Computed values

* HgPbTe₂ (R3m): r2SCAN+D3(BJ) volume per atom 38.2 Å³/atom
* FeMgO₂ (R3̄m), (0001) in-plane biaxial strain of +1.6%: GGA-PBEsol volume per atom 9.6 Å³/atom
* NTi (I4/mmm), pressurized to 10 GPa: PET-OMat-S (machine-learned potential) volume per atom 9.3 Å³/atom; vs observed: NTi (Fm-3m) at ambient pressure: volume 9.49 Å³/atom (diffraction)
* AsBCa (C2/m), (001) in-plane biaxial strain of -1.2%: r2SCAN meta-GGA volume per atom 21.2 Å³/atom
* CoTi (Pm-3m): GGA-PBE volume per atom 13.4 Å³/atom
* HfN₂V (P6̄): PET-OMat-S (machine-learned potential) volume per atom 11.0 Å³/atom
* Sr2PbNbO6 (P4/mmm): WC volume per atom 14.9 Å³/atom
* AsClTa (R3m): PBE+D3(BJ) volume per atom 19.3 Å³/atom
* Fe₂Mn₂Ni₁₁Pd (Amm2), (100) in-plane biaxial strain of +1%: SevenNet-l3i5 (machine-learned potential) volume per atom 11.5 Å³/atom
* RuCoAl2 (P4/mmm), at 3 GPa: r2SCAN meta-GGA volume per atom 12.2 Å³/atom
* Ba₂CuSe₆Te (I4/m), pressurized to 1 GPa: PET-OMat-S (machine-learned potential) volume per atom 28.6 Å³/atom
* Br₅Cl₅Cs₂Sn₄ (Cm): PET-OMAD-S (machine-learned potential) volume per atom 31.4 Å³/atom